DFT results

* alpha-tin(II) sulfide (Pnma), (100) in-plane biaxial strain of -2.4%: rVV10 V/N 25 Å³/atom [observed: unstrained SnS (Pnma): volume = 24.54 Å³/atom (diffraction)]
* AgIn2 (Fm-3m): AM05 V/N 24 Å³/atom [observed: AgIn2 (I4/mcm): volume = 22.17 Å³/atom (diffraction)]
* BiHg2K2Sb (P-6m2): MACE-MPA-0+D3(BJ) (machine-learned potential) (remark: doubtful: it relaxed to a cell whose proportions differ from the given one's by over 8%) V/N 33 Å³/atom
* MoS4V (P-6m2), at 1 gigapascals: LDA (remark: doubtful) V/N 16 Å³/atom